{"compound": "InGa5Te3Se3", "space_group": "Cm", "method": "HLE17", "computed band gap [eV]": 1.39}
{"compound": "IrPtCuAl3", "space_group": "Pmm2", "method": "WC", "computed band gap [eV]": 0.00}
{"compound": "CrGe2", "space_group": "P6222", "method": "HSE06", "computed band gap [eV]": 1.15}
{"compound": "Sr2MgBN3", "space_group": "P4/mmm, tetragonal", "method": "r2SCAN", "computed band gap [eV]": 0.98}
{"compound": "ZnGeN2", "space_group": "R3m", "method": "HSE06", "computed band gap [eV]": 0.53, "experimental value": "ZnGeN2 (beta-NaFeO2-type orthorhombic, Pna21): band gap = 3.4 eV (powder, UV-vis diffuse reflectance)"}
{"compound": "TiAu3", "space_group": "Pmmn, orthorhombic", "method": "MS0", "computed band gap [eV]": 0.00}
{"compound": "HBr phase III", "space_group": "Cmc21", "method": "HSE06@PBE", "computed band gap [eV]": 5.87}
{"compound": "VHfTaO6", "space_group": "P42nm", "method": "PBEsol+DMFT", "computed band gap [eV]": 1.34}
{"compound": "TiNb3W3Al", "space_group": "R3, rhombohedral", "system": "ε = +1.5% along [11-20], all other strain components zero", "method": "HSE06", "computed band gap [eV]": 0.00}
{"compound": "Sn4SSe2Te", "space_group": "P4mm, tetragonal", "method": "HSE06", "computed band gap [eV]": 0.00}
{"compound": "PtPd3P", "space_group": "C2/m, monoclinic", "system": "(001) biaxial strain, ε = +2%", "method": "HSE06", "computed band gap [eV]": 0.00}
{"compound": "Cu2GeSn3O6", "space_group": "Cm, monoclinic", "method": "PBEsol", "remark": "doubtful: it relaxed to a cell whose proportions differ from the given one's by over 8%", "computed band gap [eV]": 0.00}
{"compound": "Cr5NiTe8", "space_group": "P2/m, monoclinic", "system": "(001) biaxial strain, ε = -1.5%", "method": "PBEsol+DMFT", "computed band gap [eV]": 0.00}
{"compound": "alpha-quartz SiO2", "space_group": "P3221", "system": "+1.2% shear strain between [11-20] and [0001]", "method": "DD-RSH-CAM", "computed band gap [eV]": 10.76, "experimental value": "unstrained SiO2 (hexagonal, P3121): band gap = 8.9 eV (direct)"}
{"compound": "TaS2", "space_group": "Fmm2", "system": "on the lattice of TaSe2", "method": "HSE06+D3(BJ)", "computed band gap [eV]": 0.00}
{"compound": "TaCr3S8", "space_group": "R-3m, rhombohedral", "system": "120° magnetic order", "method": "HSE06", "computed band gap [eV]": 0.00}